{"formula": "(001) alpha-zirconium monosilicide surface", "sg": "Pnma", "case": "d_slab = 10.6 Å", "observed": "bulk ZrSi (B27, Pnma): band gap 0 eV (metallic, no gap)", "xc": "DFT-PBE", "calculated band gap [eV]": 0.00}
{"formula": "Cr2 Cs3 F12 V1", "sg": "Amm2", "xc": "DFT (r2SCAN)", "calculated band gap [eV]": 0.00}
{"formula": "Ge1 N2 O1 Si1", "sg": "P2₁", "xc": "r²SCAN+rVV10", "calculated band gap [eV]": 4.31}
{"formula": "Bi1 Sb1 Sn1 Te4", "sg": "R3m", "case": "freestanding sheet, 2-layer", "xc": "hybrid DFT (HSE06)", "calculated band gap [eV]": 0.70}
{"formula": "(112̄0) yttrium monoaluminate surface", "sg": "R3̄c", "case": "d_slab = 5.3 Å", "xc": "HSE06@PBE", "calculated band gap [eV]": 5.53}
{"formula": "zinc silicon nitride", "sg": "R3̄m", "xc": "RPBE", "calculated band gap [eV]": 2.63}
{"formula": "rhombohedral germanium(II) selenide", "observed": "GeSe (Pnma): band gap 1.2 eV (optical)", "xc": "LDA (VWN)", "calculated band gap [eV]": 0.43}
{"formula": "(112̄0) Al1 In2 P3 surface", "sg": "P3m1", "case": "d_slab = 8.2 Å", "xc": "hybrid DFT (HSE06)", "calculated band gap [eV]": 2.14}